Simulation summary

formula; symmetry; case; theory; theoretical band gap [eV]; measured
AgAlS₂; R3m; -; HSE06; 2.71; AgAlS2 (I-42d): band gap 3.13 eV (single crystal, room-temperature gap)
MgGa₂SiN₄; I4̄2m; -3% (001) biaxial strain; r2SCAN0; 5.54; -
MgBe₂As₂; P3̄m1; -; PBE0-1/3; 2.10; -
CaNiSn; P4/nmm; -; vdW-DF3-opt2; 0.00; -
Ca₂Zn₃Se₅; R3m; -; DD-r2SCANH+SOC; 2.82; -
Si₃C; P31m; -; TASK; 1.15; -
Ba₄AsCl₅; Immm; -; DD-r2SCANH; 3.35; -
ZrSi; F4̄3m; -; HSE06; 0.44; ZrSi (B27, Pnma): band gap 0 eV (metallic, no gap)